{"formula": "Al₃PAs₂", "sg": "I4̄m2, tetragonal", "case": "+3.6% uniaxial deformation along [001], cell otherwise fixed", "xc": "WC", "computed band gap [eV]": 1.37}
{"formula": "ordered Zr₀.₅Ti₀.₅O₂", "sg": "P4̄m2, tetragonal", "expt.": "Zr0.5Ti0.5O2 (alloy, Pbcn): band gap 3.65 eV (diffuse reflectance at room temperature)", "xc": "DFT (PBE)", "computed band gap [eV]": 2.33}